First-principles data

formula; space group; lab value; functional; energy of formation [eV/atom]
NiB; Cmcm; formation enthalpy = -46 kJ/mol (quoted from thermochemical reference data); PBE; -0.24
cesium strontium hydride CsSrH3; Pm-3m, #221; -; r2SCAN+rVV10; -0.50
potarite (PdHg); -; formation enthalpy = -0.245 eV/atom; PBE; -0.18
yttrium tin carbide Y4Sn2C; I4/mmm, #139; -; r2SCAN; -0.83